First-principles data

According to HSE06, Ba2Mg2AsPH2 (P31m) has a crystal density of 4.127 g/cm³, a mean distance to the closest neighbouring atom of 2.266 angstrom, an a-axis lattice constant of 7.708 angstrom, a unit-cell parameter c of 10.12 angstrom, a mean As–neighbor distance (3 nearest neighbors) of 2.632 angstrom and a mean P–neighbor distance (3 nearest neighbors) of 2.567 angstrom.
At the rMS-RPBEl level, a (001) slab of Au-Hf compound AuHf (P4/nmm) (12.5 Å film) shows an electronic density of states near the Fermi level (within about 0.2 eV) of 0.701 states/eV per atom.
According to PBEsol, Sc2Ni2O7 (scandium nickel oxide) (Fd-3m) has a calculated largest energy gap near the Fermi level of 0.631 eV and a calculated highest occupied to lowest unoccupied eigenvalue gap of 0.631 eV.
At the r2SCAN+D3(BJ)-ATM level, strontium tellurate (SrTeO4) (Pbcn) shows a volume per atom of 15 Å³/atom. In the lab, it shows a volume of 15.40 Å³/atom (295 K, diffraction).
At the PBEsol level, the U-Fe-Ga compound UFeGa (P-62m) shows a crystal density of 12.91 g/cm³, a mean distance to the closest neighbouring atom of 2.568 angstrom, an a-axis lattice constant of 6.429 angstrom, a unit-cell parameter c of 3.918 angstrom and a mean Fe–neighbor distance (9 nearest neighbors) of 2.631 angstrom. Measurements on it find a = 6.725 Å (Fe2P type).
According to LDA, Ti2WCo3Ge3 (Amm2) has a magnetic moment per atom of 0.0 Bohr magnetons per atom.
According to HSE06, a neutral In vacancy in Ba5Pt2In (Fmmm) (32-atom cell, from the pure elements) (remark: doubtful: it includes the strain energy of another functional's geometry) has a defect formation enthalpy ΔH_f of 1.4 eV.
At the MS-PBEl level, a neutral Co-site vacancy (6-fold site) in Hf-Co-Al compound HfCoAl (P31m) (27-atom cell, from the pure elements) (remark: doubtful: it includes the strain energy of another functional's geometry) shows a defect formation enthalpy ΔH_f of 0.9 eV.